compound, symmetry, case, functional, remark, volume [Å³/atom], measured
Ca3AsSb, Pm-3m, -, PET-OMAD-S (machine-learned potential), -, 31.9, -
MnCoNi2B4, "Pm, #6", -, SevenNet-l3i5 (machine-learned potential), -, 8.1, -
BaSr2Ti3O9, "P4/mmm, #123", (001) plane strained biaxially by -0.8%, DFT-PBEsol, -, 11.9, -
W2SO9, Cmmm, at 1.5 GPa, DFT-PBE, -, 13.3, -
Sc2BiAlO6, "R3, #146", -, DFT (LDA), -, 11.5, -
Ba2TiZrO6, P4/mmm, +2% uniaxial strain along [100], PET-OMAD-S (machine-learned potential), -, 13.7, -
YRh2Si2, "I4/mmm, #139", under an applied pressure of 2 GPa, revTPSS, -, 15.8, -
Cr2Te3, R-3, -1% biaxial strain in the (11-20) plane, DFT-PBEsol, -, 23.4, unstrained Cr2Te3 (P-31c): volume = 24.27 Å³/atom (diffraction)
K2MnF4, "I4/mmm, #139", (001) plane strained biaxially by +1%, DFT-PBEsol, -, 16.4, -
Ru2FePb, "Fm-3m, #225", -, PET-OMat-S (machine-learned potential), -, 15.9, -
corundum-type Co4Nb2O9, -, -, PBE+U, -, 11.2, "volume = 10.93 Å³/atom (297 K, diffraction)"
YSc4AlN6, "C2, #5", -, DFT-r2SCAN, -, 11.5, -
KCaWNbO6, "F-43m, #216", under an applied pressure of 5 GPa, DFT-r2SCAN, -, 12.2, -
Mg2Ag3In3, "P-6m2, #187", -, PET-MAD-S 1.6 (machine-learned potential), -, 20.0, -
Ge3C, "P-4m2, #115", -, PET-OMAD-S (machine-learned potential), -, 16.8, -
K2CuLaCl6, "Fm-3m, #225", under an applied pressure of 2 GPa, PET-MAD-S 1.6 (machine-learned potential), -, 27.4, -
Mg2SnGeO4, Cm, -, DFT-PBEsol, -, 12.8, -
Ru2CoCu, "Pmmm, #47", (001) plane strained biaxially by +3%, DFT-PBEsol, doubtful, 12.4, -
KLiTe2, "P63/mmc, #194", -, PBE+D3(BJ), -, 33.4, -
Co4GeSi3, "R3, #146", under an applied pressure of 8 GPa, DFT (LDA), -, 10.4, -
WC, F-43m, -, DFT-PBE, -, 13.0, "WC (P-6m2): volume = 10.38 Å³/atom (300 K, diffraction)"
SnS2, "Fd-3m, #227", -, DFT-PBEsol, -, 24.0, -
LuTaO4, Pnc2, -, SevenNet-l3i5 (machine-learned potential), -, 12.7, LuTaO4 (P2/c): volume = 11.92 Å³/atom (diffraction)
TiTaSi4, "Amm2, #38", -, DFT-PBEsol, -, 14.3, -
Ba3O2Se, I4/mmm, -, vdW-DF-cx, -, 27.0, -
RuSe2, "Pnnm, #58", -, r2SCAN+rVV10, -, 18.3, RuSe2 (Pa-3): volume = 17.42 Å³/atom (diffraction)
SnGe3, "Cm, #8", -, GFN1-xTB (tight binding), -, 26.2, -
CaMnO3, Pnma, spins alternating (001) planes, DFT-r2SCAN, -, 10.3, -
MgZn2O3, "P3m1, #156", (0001) plane strained biaxially by -1.5%, PET-OMAD-S (machine-learned potential), -, 11.7, -
CrTeO3F, "P21/c, #14", -, PBE+U, -, 13.6, -
cubic perovskite CsMnF3, -, -, MACE-MPA-0 (machine-learned potential), not the ground state, 17.1, -
CoFe, "P4/nmm, #129", -, PET-OMat-S (machine-learned potential), -, 11.3, CoFe (Pm-3m): volume = 11.66 Å³/atom (diffraction)